DFT results

compound  space group  case  theory  result  measured
TiO(SO4)  #62  -  HSEsol  calculated direct band gap 3.78 eV; density 2.83 g/cm^3; E_hull (compound itself excluded from the hull) -38 meV atom⁻¹  TiO(SO4) (orthorhombic, Pmn21): density 2.96 g/cm³
PbGe(BO3)2  #148  -  DFT-HSE06  calculated direct band gap 6.02 eV; calculated E_gap with SO coupling 5.17 eV  -
Ga2Ge2O7  #14  -  DFT-HSE06  calculated direct band gap 4.56 eV; calculated E_gap with SO coupling 4.56 eV; density 4.97 g/cm^3; E_hull (compound itself excluded from the hull) 38 meV atom⁻¹  -
Cd2SnSiN4  Pmn21  -  DFT-HSE06  calculated direct band gap 1.39 eV; calculated E_gap with SO coupling 1.39 eV; density 6.57 g/cm^3; E_hull (compound itself excluded from the hull) 217 meV atom⁻¹  -
Ca3NF3  #221  -  DFT-HSE06  calculated direct band gap 3.34 eV; density 2.88 g/cm^3; E_hull (compound itself excluded from the hull) 19 meV atom⁻¹  -
La2ReO5  #87  -  DFT-HSE06  calculated direct band gap 2.14 eV; calculated E_gap with SO coupling 1.98 eV  -
RbSbSe2  #2  -  DFT-HSE06  calculated direct band gap 2.29 eV  -
Sc2TiO5  Cmcm  -  DFT-HSE06  calculated direct band gap 5.01 eV  -
Mg2Te3O8  #15  -  DFT-HSE06  calculated direct band gap 4.85 eV; calculated E_gap with SO coupling 4.76 eV  -
InGaN2  #122  -  DFT-HSE06  calculated direct band gap 1.53 eV  In0.5Ga0.5N (alloy, wurtzite, P63mc): band gap 1.75 eV (film, 295 K, optical absorption)
BiInSe3  R-3m  no spin  rev-vdW-DF2  calculated direct band gap 0.26 eV  -
Hg2CdTe3  Cc  -  DFT-HSE06  calculated direct band gap 0.47 eV; calculated E_gap with SO coupling 0.17 eV  -